Cs3RbAu6S5 in P31m by r2SCAN+rVV10 → nearest neighbours (Au–S) 2.31 Å, nearest neighbours (Rb–S) 3.41 Å, nearest neighbours (Cs–S) 3.48 Å
Ce2Rh2Ga in P-1 by r²SCAN → largest spin moment within a sphere 0.87 μB, best other order less best altermagnet -8.7 meV per magnetic atom
CsCuPS3 in P21/c by r2SCAN+rVV10 → electron mass (at 15° from [101]) 0.69 m_e, electron mass (along b) 1.8 m_e, electron mass (at 10° from [10−1]) 2.7 m_e
HfFe4B4 in P42/nmc by r²SCAN → resistivity times mean free path along worst axis 55.7 ×10⁻¹⁶ Ω m²
RbK2AgF4 in Cmcm by HSE → computed band gap 4.6 eV
MgSb2F12 in C2 by r2SCAN+rVV10 → field gradient Vzz (Mg) -0.30 ×10²¹ V/m², field gradient's asymmetry (Mg) 0.05, quadrupole coupling size (Mg) 1.44 MHz, highest NQR line (Mg) 0.432 MHz, field gradient Vzz (Sb) 5.88 ×10²¹ V/m², field gradient's asymmetry (Sb) 0.22
ZnTiSb2O6 in Pm by r²SCAN → nearest neighbours (Ti–O) 1.79 Å, nearest neighbours (Zn–O) 1.91 Å, nearest neighbours (Sb–O) 1.96 Å
Ag5ClF4 in I4/m by r²SCAN → mean Bader basin volume (Ag) 18.0 Å³, mean Bader basin volume (Cl) 21.0 Å³, mean Bader basin volume (F) 12.0 Å³
tetragonal rutile VO2 by r2SCAN+U → elastic constant (C11) 354 GPa, elastic constant (C12) 228 GPa, elastic constant (C13) 193 GPa, elastic constant (C33) 442 GPa, elastic constant (C44) 143 GPa, elastic constant (C66) 252 GPa
Y2CrTiO6 in P21/c by r2SCAN+U → mean Bader basin volume (Y) 12.0 Å³, mean Bader basin volume (Cr) 7.5 Å³, mean Bader basin volume (Ti) 7.8 Å³, mean Bader basin volume (O) 12.2 Å³
Pb2Mo(PO4)(P2O7) in P2_1/c by r2SCAN+U → volume 14 Å³/atom [expt.: volume 13.40 Å³/atom (294 K, diffraction)]
PTeCl9 in Ima2 by r2SCAN+rVV10 → band centre from the valence band top (filled shells, Cl 3p) -3.20 eV
PdAu8Sn2 in Immm by r²SCAN → nearest neighbours (Au–Au) 2.82 Å, nearest neighbours (Au–Sn) 2.85 Å, nearest neighbours (Pd–Au) 2.85 Å
Cu6OF11 in P1 by r2SCAN shifted to the HSE06 gap → refractive index at 589 nm (at 24° from c) 1.51, refractive index at 589 nm (at 30° from a) 2.04, refractive index at 589 nm (at 23° from b) 2.28
α-LaSc3(BO3)4 by r²SCAN → bulk modulus 154 GPa
KCu3S2 in C2/m by r²SCAN → electron mass (at 9° from the normal to the ab plane) 0.28 m_e, electron mass (along b) 0.33 m_e, electron mass (at 9° from a) 0.36 m_e